Computed values

Calculations on monoclinic BiAsTe3 (space group P21/m) with HSE06 with spin-orbit coupling yield a calculated band gap of 0.39 eV.

With r2SCAN+rVV10, we obtain for a (21-31)-oriented surface of rhombohedral Ca2Pd3Cu intermetallic (space group R-3m) a specific surface energy of 1.39 J/m^2.

Calculations on rhombohedral molybdenum nitride Mo3N2 (10-11) (space group R-3m) with r2SCAN yield a work function of 4.50 eV.

Calculations on cubic barium zirconium titanium oxide Ba2ZrTiO6 (space group Fm-3m) with r2SCAN yield a rigidity modulus of 108 GPa and an elastic modulus (E) of 267 GPa.

With HSE06 with spin-orbit coupling where it matters, over all directions, we obtain for corundum-type In2O3 (space group R-3c) a m_e* of 0.21 mₑ. In experiments on In2O3 (Ia-3), the electron mass is 0.3 m_e (density-of-states).

Calculations on cubic strontium magnesium oxide SrMg3O4 (310) (space group Pm-3m) with r2SCAN (remark: perhaps lowered by a distortion) yield a specific surface energy of 0.34 J/m^2.

Calculations on Y2Mn2O7 (space group Fd-3m) with HSE06 yield a calculated band gap of 2.76 eV.

Calculations on monoclinic aluminum sulfide Al2S3 (space group Cc) with r2SCAN yield a net spin moment of 0.00 μB per atom.

With r2SCAN, we obtain for hexagonal titanium tantalum aluminum carbide Ti2TaAlC2 (space group P63/mmc) a rigidity modulus of 134 GPa and an elastic modulus (E) of 322 GPa.

Calculations on monoclinic tantalum sulfide Ta7S12 (space group C2/m) with r2SCAN+rVV10 (remark: the magnetic order is undecided) yield a net spin moment of 0.00 μB per atom.

With r2SCAN, we obtain for monoclinic TaSi15B8P8 (10-1) (space group C2) (remark: may be polar) a specific surface energy of 1.59 J/m^2.

With r2SCAN, we obtain for cubic Sr8Rh5 intermetallic (space group Pm-3m) a compression modulus of 38 GPa.

With a hybrid's calculation of manganese's light (HSE06 ΔSCF on r2SCAN+U's structure, scaled to measurement), we obtain for cubic Mg6SiO8 (space group Fm-3m) a Mn²⁺ emission energy of 1.583 eV.

With r2SCAN, we obtain for the (11-20) surface of Hf2NiAl3 (space group R-3m) (no spin) a specific surface energy of 2.09 J/m^2.

Calculations on CsGaS3 (space group P21/c) with r2SCAN yield a theoretical density of 3.32 g/cc, an energy above the convex hull of competing phases of 7 meV atom⁻¹ and a cohesive energy E_c of 3.46 eV per atom.

With r2SCAN, we obtain for hexagonal MnCu4In intermetallic (space group P63mc) a net spin moment of 0.71 μB per atom.